CoSiW (space group Amm2), under uniaxial strain of -1.6% in the [010] direction | DFT-PBE | volume 12 Å³ per atom
LiMn3NaO6 (space group C2), under uniaxial strain of +3% in the [100] direction | DFT-PBEsol | total magnetic moment per atom 0.5 μB/atom
zircon-type hafnium(IV) silicate, under uniaxial strain of +1.2% in the [100] direction | DFT-PBE | volume 11 Å³ per atom; vs experiment: unstrained HfSiO4 (I41/amd): volume = 10.73 Å³/atom (diffraction)
CdCoO2 (space group P4/mmm) | CHGNet 0.3.0 (machine-learned potential) (remark: not the ground state) | volume 12 Å³ per atom
stannic sulfide, two-dimensional structure, +3% in-plane biaxial strain | DFT-PBEsol | ionization potential (IP) 7.0 eV
Se8Sn3Zr (space group P-3m1), ε_biax = -1.5% in the (0001) plane | PBE0@PBE | calculated energy band gap 1.6 eV
Ta3W3N4 (space group P4mm), +0.5% uniaxial strain along [110] | DFT-r2SCAN | calculated energy band gap 0.0 eV
WPI, sheet, +1.5% biaxial strain in its plane | DFT (LDA) (remark: doubtful) | average DOS within approximately ±0.2 eV of the Fermi level 0.468 states/eV per atom
otavite (cadmium(II) carbonate) (space group R-3c), ε_biax = -1.2% in the (10-10) plane | PET-OMat-S (machine-learned potential) | total energy per atom referenced to zero strain 1.353 meV per atom | average in-plane normal stress (+ tensile, − compressive) -1.494 GPa
N8Si5Zr (space group Pm) | DFT-r2SCAN | calculated energy band gap 3.0 eV
AuBr2Cu (space group P3m1) | PET-OMat-S (machine-learned potential) | E_f -0.2 eV per atom
Mo4P6TaW (space group Pmm2) | DFT-PBEsol | average DOS within approximately ±0.4 eV of the Fermi level 0.402 states/eV per atom
ZrW2Mo (space group P2/m), +4.5% shear strain between [001] and [010] | DFT-PBE | average DOS within approximately ±0.2 eV of the Fermi level 0.796 states/eV per atom | mean magnitude of the group velocity on the Fermi surface 4.855 10⁵ m/s | total energy per atom referenced to zero strain 8.352 meV per atom | shearing stress 3.427 GPa
GaPt2W (space group Fm-3m) | WC | E_f 0.0 eV per atom
FeLa2NaO6 (space group R-3) | DFT-PBEsol | volume 12 Å³ per atom
AsClTi (space group P3m1), ε_biax = -0.5% in the (0001) plane | GW (G0W0 from PBEsol) | calculated smallest valence-to-conduction band gap at the same k-point 1.124 eV
AlC2Mo (space group R-3m), under an applied pressure of 9 GPa | DFT (LDA) | average DOS within approximately ±0.2 eV of the Fermi level 0.351 states/eV per atom | mean magnitude of the group velocity on the Fermi surface 5.120 10⁵ m/s
Na4Br3Cl (space group Pm-3m), +2% biaxial strain in the (001) plane | LDA (VWN) | me* 0.32 m_0
Ni (space group Fm-3m) | DFT-r2SCAN | total magnetic moment per atom 0.7 μB/atom; vs experiment: saturation moment per atom = 0.61 μB (fcc)
Al6NbW2 (space group C222) | DFT-PBEsol | volume 16 Å³ per atom
tetra-auricupride (AuCu), ε_biax = -0.5% in the (001) plane | DFT (LDA) (remark: doubtful) | mean magnitude of the group velocity on the Fermi surface 10.13 10⁵ m/s | total energy per atom referenced to zero strain 0.350 meV per atom
Ta2NbPN2 (space group Pm) | DFT (LDA) | average DOS within approximately ±0.2 eV of the Fermi level 0.237 states/eV per atom
MoTa (space group P4/nmm) | LAK | volume 17 Å³ per atom
PtOSe (space group P3m1) | rVV10 | E_f -0.4 eV per atom
AlAs2Ga2P (space group C2) | WC | me* 0.10 m_0
barium disulfide (space group C2/c), ε_biax = +1% in the (001) plane | revPBE+D3(BJ) | calculated smallest valence-to-conduction band gap at the same k-point 1.680 eV
rock-salt aluminium nitride, (001) biaxial strain, ε∥ = -3%, ε⊥ = 0 | MEAM (force field) (remark: without LO-TO splitting) | highest-frequency Γ mode without LO–TO splitting 606 1/cm; vs experiment: AlN (F-43m): highest zone-centre phonon = 646 cm⁻¹ (film, infrared spectroscopic ellipsometry)
Fe2STe, sheet, +4.8% uniaxial strain in its plane, at right angles to a shortest lattice vector | DFT-PBEsol (remark: doubtful) | cell parameter a 3.609 Å | b lattice parameter 7.483 Å | nearest-neighbor distance averaged over all atoms 2.207 Å | thickness t measured between outermost atomic centres 3.196 Å | shortest S–neighbor distance in the first coordination shell 2.125 Å | maximum distance from S to its first-shell neighbors 2.148 Å
Sn7Ge3Si6 (space group Pm) | DFT (LDA) | average DOS within approximately ±0.4 eV of the Fermi level 0.150 states/eV per atom
HgTe (space group P3221), +2.25% biaxial strain in the (0001) plane, other dimensions held | GW (G0W0 from PBE) | calculated energy band gap 0.7 eV; vs experiment: unstrained HgTe (F-43m): band gap = 0 eV (a semimetal, at an unstated temperature)
Al5In (space group P2/m) | PET-MAD-S 1.6 (machine-learned potential) | volume 18 Å³ per atom
HfO9Pb3Ti2 (space group P4mm) | PBE+U | harmonic mean of the directional hole effective masses 0.585 m_0